{"formula": "β-Y2Si2O7", "sg": "C2/m", "xc": "HSE", "calculated band gap Eg [eV]": 6.6}
{"formula": "ZnAlAsSe", "sg": "R3m", "case": "carriers: holes", "xc": "HSE", "mh* in the lightest direction (HSE06) [mₑ]": 0.38, "mh* in the heaviest direction (HSE06) [mₑ]": 1.53, "assured DOS mass md* for holes from HSE06 [mₑ]": 0.53, "hole Fermi surface complexity factor (HSE06)": 1.1, "assured hole complexity factor calculated with the HSE06 hybrid functional": 1.1, "smallest HSE06 direct gap between the top two valence bands near the band edge [eV]": 0.08}
{"formula": "Cu3Ag3Sn4Si6P12", "sg": "C2", "xc": "HSE", "volume [Å³ per atom]": 19}
{"formula": "TeO2", "sg": "Pbcn", "xc": "HSE06+D3", "calculated lowest direct bandgap [eV]": 4.09, "ρ_calc [g/cm³]": 5.38, "E_hull (compound itself excluded from the hull) [meV atom⁻¹]": 38, "observed": "TeO2 (alpha-TeO2 (paratellurite), P41212): smallest direct gap = 3.79 eV (powder, diffuse reflectance spectroscopy); TeO2 (tetragonal, P41212): density = 5.99 g/cm³ (298 K, X-ray density)"}
{"formula": "Th6IrS4", "sg": "Cmcm", "xc": "r²SCAN", "enthalpy of formation [eV atom⁻¹]": -1.6}
{"formula": "SiO₂", "sg": "P4₂/nmc", "xc": "r²SCAN", "bulk modulus B [GPa]": 209, "observed": "SiO2 (amorphous): bulk modulus = 36 GPa (293 K, vitreous silica aged at 1000 C)"}
{"formula": "Nd₇Mn₉O₂₈", "sg": "Pm", "case": "temperature: 300", "xc": "r²SCAN", "fractional four-phonon contribution to the inverse lifetime of heat-carrying phonons at 300 K from Boltzmann transport theory at the r2SCAN level [%]": 5.6, "phonon mean-free-path at a normalised accumulated thermal conductivity of 0.5 at 300 K (Peierls–Boltzmann equation, r²SCAN) [nm]": 58.1}
{"formula": "Zn₄PdO₅", "sg": "P4₂/mmc", "xc": "r²SCAN", "volume [Å³ per atom]": 12}
{"formula": "CuScO₂", "sg": "P3m1", "xc": "r2SCAN+U", "enthalpy of formation [eV atom⁻¹]": -2.5}
{"formula": "ZrSnTe₃", "sg": "Pnma", "xc": "phonons at Γ and the response to a field (r2SCAN+rVV10)", "static dielectric constant used in AMSET": 29.0, "effective polar-mode energy Epo [meV]": 14}
{"formula": "Nd₃ScBi₅", "sg": "P6₃/mcm", "xc": "r2SCAN+rVV10", "transport spin polarisation Pt (negative for minority spin) [%]": 0.00, "r.m.s. velocity on the Fermi surface [10⁵ m/s]": 7.16, "minimum plasma energy ħω_p over all directions [eV]": 2.08, "bulk resistivity times mean free path, ρ0λ [10⁻¹⁶ Ω m²]": 29.6, "resistivity–mean free path product along the most favorable axis [10⁻¹⁶ Ω m²]": 13.4, "ρ × λ (worst-case axis) [10⁻¹⁶ Ω m²]": 73.9}
{"formula": "NaGeSi₅", "sg": "Pnma", "xc": "r²SCAN", "magnetization M [μB/atom]": 0.0}
{"formula": "CoFe₂TeSe₂", "sg": "Pmmn", "xc": "r²SCAN", "bulk modulus B [GPa]": 17}
{"formula": "BaSrSn", "sg": "Pnma", "xc": "r²SCAN", "volume [Å³ per atom]": 42}
{"formula": "ordered CdSb₀.₅As₀.₅", "sg": "Pca2₁", "xc": "r2SCAN's bands fitted to HSE06's (with spin-orbit coupling)", "Eg used (HSE06+SOC) [eV]": 0.47}
{"formula": "SiBC₂", "sg": "P4̄m2", "xc": "r²SCAN", "transport spin polarisation Pt (negative for minority spin) [%]": 0.00, "minimum plasma energy ħω_p over all directions [eV]": 5.58, "plasma frequency maximized over polarization directions [eV]": 6.91, "bulk resistivity times mean free path, ρ0λ [10⁻¹⁶ Ω m²]": 8.6, "resistivity–mean free path product along the most favorable axis [10⁻¹⁶ Ω m²]": 7.8, "ρ × λ (worst-case axis) [10⁻¹⁶ Ω m²]": 10.7}